First-principles data

Task: estimate the PBEsol result for a $\mathrm{Sb_{Si}}$ center (site 3 of 4) in monoclinic PdPt$_{3}$Si$_{4}$ (Pm, no. 6) (1 in 16).
Answer: near-Fermi-level density of states (DOS, window half-width ≈ 0.4 eV) 0.275 states/eV per atom

Q: What does PBE give for TiMoCo6 (P-6m2)?
A: The near-Fermi-level density of states (DOS, window half-width ≈ 0.4 eV) is 1.156 states/eV per atom.

Task: estimate the LDA result for a $\mathrm{Si_{Ga}}$ center in trigonal GaInSb$_{2}$ (P3m1, no. 156) (11.1% Si).
Answer: near-Fermi-level density of states (DOS, window half-width ≈ 0.4 eV) 0.126 states/eV per atom

Task: estimate the r2SCAN result for Pt6NiIrSi8 (Cm).
Answer: near-Fermi-level density of states (DOS, window half-width ≈ 0.4 eV) 0.233 states/eV per atom and Pt$_{3}$NiSi$_{4}$–Pt$_{3}$IrSi$_{4}$ mixing energy (Cm endmembers as reference) -0.462 meV/atom

Task: estimate the PBE result for orthorhombic N$_{3}$ScZr$_{2}$ (Immm, no. 71).
Answer: near-Fermi-level density of states (DOS, window half-width ≈ 0.4 eV) 0.261 states/eV per atom

Task: estimate the PBEsol result for Hf2CoNi2PtSi4 (Cm).
Answer: near-Fermi-level density of states (DOS, window half-width ≈ 0.4 eV) 0.579 states/eV per atom, spin polarisation in the vicinity of the Fermi level -2.19 %, maximum site-projected spin moment 0.227 Bohr magnetons and Hf$_{2}$CoNi$_{3}$Si$_{4}$–Hf$_{2}$CoPt$_{3}$Si$_{4}$ mixing energy (Cm endmembers as reference) -0.849 meV/atom

Q: What does LDA give for AgCu5Sn2 (Amm2)?
A: The near-Fermi-level density of states (DOS, window half-width ≈ 0.4 eV) is 0.255 states/eV per atom.

Task: estimate the revPBE result for a $\mathrm{Zr_{Hf}}$ center (site 1 of 3) in trigonal C$_{2}$Hf$_{5}$N$_{4}$Nb (P$\bar{3}$m1, no. 164) (6.67% Zr).
Answer: near-Fermi-level density of states (DOS, window half-width ≈ 0.4 eV) 0.270 states/eV per atom

Task: estimate the WC result for a $\mathrm{F_{B}}$ center in tetragonal B$_{2}$ReTi$_{2}$ (P4/mbm, no. 127) (25% F).
Answer: near-Fermi-level density of states (DOS, window half-width ≈ 0.4 eV) 0.318 states/eV per atom

Task: estimate the PBE result for a $\mathrm{V_{In}}^{×}$ center in orthorhombic Ba$_{4}$GeIn$_{2}$Mg$_{2}$Si$_{3}$ (Fmm2, no. 42) (24-atom cell).
Answer: near-Fermi-level density of states (DOS, window half-width ≈ 0.4 eV) 0.498 states/eV per atom

Q: What does rev-vdW-DF2 give for cubic Laves phase HfZn$_{2}$ (remark: doubtful)?
A: The near-Fermi-level density of states (DOS, window half-width ≈ 0.4 eV) is 0.916 states/eV per atom.

Q: What does LDA give for rhombohedral BrCs$_{4}$P (R$\bar{3}$m, no. 166)?
A: The near-Fermi-level density of states (DOS, window half-width ≈ 0.4 eV) is 0.273 states/eV per atom.

Q: What does LDA give for a sheet of HfSnTe2Se2?
A: The near-Fermi-level density of states (DOS, window half-width ≈ 0.4 eV) is 0.312 states/eV per atom.

Task: estimate the AM05 result for a $\mathrm{Au_{Ni}}$ center in B31 NiSi (12.5% Au).
Answer: near-Fermi-level density of states (DOS, window half-width ≈ 0.4 eV) 0.329 states/eV per atom

Q: What does TPSS give for awaruite (FeNi$_{3}$)?
A: The near-Fermi-level density of states (DOS, window half-width ≈ 0.4 eV) is 0.782 states/eV per atom, the spin polarisation in the vicinity of the Fermi level is -60.72 % and the maximum site-projected spin moment is 2.882 Bohr magnetons.
Measurements on FeNi3 (Pm-3m) find an ordered moment of 2.75 μB (for Fe, neutron diffraction).

Task: estimate the PBE result for ZrTiSn2Se8 (P2/m).
Answer: near-Fermi-level density of states (DOS, window half-width ≈ 0.4 eV) 0.315 states/eV per atom